crystal & symmetry & theory & remark & highest Γ-point phonon frequency [1/cm] & measured \\
\hline
BaMnO3 & P63mc & r²SCAN+D4 & without LO-TO splitting & 679 & highest zone-centre phonon = 663 cm⁻¹ (polycrystal, 300 K, infrared reflectivity) \\
monoclinic VLaO₄ & P2₁/c & rVV10 & without LO-TO splitting & 858 & highest zone-centre phonon = 882 cm⁻¹ (single crystal, polarized Raman) \\
α-MoO₃ & Pnma & rVV10 & without LO-TO splitting & 994 & highest zone-centre phonon = 996 cm⁻¹ (298 K, b_u Mo-O1 stretch, infrared spectroscopy) \\
rutile-type RuO₂ & - & revPBE+D3 & without LO-TO splitting & 700 & highest zone-centre phonon = 716 cm⁻¹ (rutile, single crystal, B2g, highest of Raman-active modes only, Raman scattering) \\